hybrid DFT (HSE06) predicts that TiSn2O6 in P-31m (on the lattice of ZrSn2O6) has a computed band gap of 3.61 eV.
DFT-PBEsol predicts that tetragonal AgInSe₂ has a lowest optical phonon at the zone centre (negative if imaginary) of 26.08 cm⁻¹.
PET-MAD-S 1.6+D3(BJ) (machine-learned potential) predicts that Rb₂CaThSe₄ in P2/m has a volume of 31.8 Å³/atom.
DFT (r2SCAN) predicts that TaWMo₂ in Cmmm has a volume of 16.2 Å³/atom.
hybrid DFT (HSE06) predicts that SnGe4SSe4 in R3m has an energy of formation of -0.21 eV/atom.
DFT-PBEsol gives A15 Mo₃Ir a density of states within about 0.2 eV of the Fermi level of 1.107 states/eV per atom.
DFT (LDA) predicts that AgVGe in P4/nmm (on the lattice of MgVGe) has a computed band gap of 0.00 eV.
DFT (LDA) gives NiAgIn₄ in P4/mmm a density of states within about 0.2 eV of the Fermi level of 0.396 states/eV per atom.
DFT (LDA) gives LiNbOsSn in F4̄3m a volume of 15.4 Å³/atom.
rVV10 predicts that Mo₃Se₄TeS in Cm (remark: doubtful: the gap is so narrow that the bands may be crossed or inverted) has a computed smallest direct gap of 0.297 eV.
DFT-PBEsol predicts that ordered CuIn₀.₅Ga₀.₅Se₂ in I4̄ (-1% uniaxial strain along [110]) has a volume of 22.7 Å³/atom.
DFT (r2SCAN) gives Cs3Rb5Se4 in Pm (remark: without LO-TO splitting) a top optical phonon of 118 cm-1.
DFT (r2SCAN) gives BaS2 in Immm (+1.2% biaxial strain in the (010) plane) (remark: without LO-TO splitting) a top optical phonon of 488 cm-1. When BaS2 (C2/c) is measured, the highest zone-centre phonon is 474 cm⁻¹ (nanostructure, Raman).
DFT-PBEsol gives Sr2CaAu in P4mm a density of states within about 0.2 eV of the Fermi level of 0.855 states/eV per atom, a shear modulus (Hill average) of 13.43 GPa, a Young's modulus (Hill average) of 33.95 GPa, an elastic constant C11 of 50.96 GPa, an elastic constant C12 of 10.17 GPa and an elastic constant C13 of 14.20 GPa.
SCAN+rVV10 gives ThOsH₆ in R3̄m an energy of formation of -0.48 eV/atom.
N12 gives CuGa2AsS2 in I-4m2 a volume of 19.7 Å³/atom.